Simulation summary

The (100) surface of GaAl4As5 [Imm2] (4.0 Å film) was studied in PBE, where its IP equals 5.54 eV.
Within PBE, the (100) face of potassium lanthanum hafnium oxide KLaHf2O6 [Imm2, No. 44] (slab thickness = 8.8 Å) (remark: doubtful: the cells may differ in a second way, such as a distortion that only some of them made, so their differences needn't come from the stated change) is found to have an IP of 6.10 eV.
Within PBE+U, the (11-20) face of O2-lithium cobalt oxide [P6_3mc, No. 186] (slab thickness = 5.6 Å) is found to have an IP of 4.94 eV.
The (11-20) face of ilmenite-type zinc metagermanate [R-3, No. 148] (slab thickness = 7.5 Å) was studied in LDA, where its IP equals 7.53 eV.
Within PBEsol, the (10-10) face of copper indium gallium oxide Cu2InGaO4 [P-3m1, No. 164] (slab thickness = 5.4 Å) is found to have an IP of 5.15 eV.
The (010) surface of Ga3PAsSb [Cm] (6.2 Å film) was studied in PBE, where its IP equals 4.96 eV.
Within PBEsol, the (100) face of yttrium scandium indium nitride YSc2InN4 [I-4m2, No. 119] (slab thickness = 6.9 Å) is found to have an IP of 3.76 eV.
Within r2SCAN, a V_Te× center (3-fold site) in a sheet of Bi4Te3Se3 (periodic cell with 20 atoms) (remark: doubtful) is found to have an IP of 5.22 eV.
A freestanding sheet of Sb2O2BrI [P4mm, No. 99] (2-layer stack) was studied in HSE06 (remark: doubtful), where its IP equals 6.98 eV.
Within HSE06, the (11-20) face of YInTeSe [R3m, No. 160] (slab thickness = 8.4 Å) is found to have an IP of 4.30 eV.
A freestanding sheet of rhombohedral antimony selenide (2-layer stack) was studied in r2SCAN+rVV10, where its IP equals 5.27 eV. Experimentally, Sb2Se3 (orthorhombic, Pbnm setting, Pnma) has an ionisation energy of 5.13 eV ((100) face, XPS valence band edge and secondary electron cut-off).
Within HSE06@PBE, the (100) face of Zn3O2S [Imm2, No. 44] (slab thickness = 5.2 Å) is found to have an IP of 7.20 eV.
A freestanding sheet of LiSbSe2 was studied in PBE+D3(BJ), where its IP equals 4.55 eV.
Within LDA, the (001) surface of rock-salt CaSe [Fm-3m] (11.8 Å film) is found to have an IP of 5.09 eV.
The (010) surface of Li4AlTaO6 [Amm2] (10.3 Å film) was studied in PBE0@PBE, where its IP equals 6.78 eV.
Within PBE, the (10-11) surface of Li2ZrN2 [P-3m1] (10.0 Å film) is found to have an IP of 3.58 eV.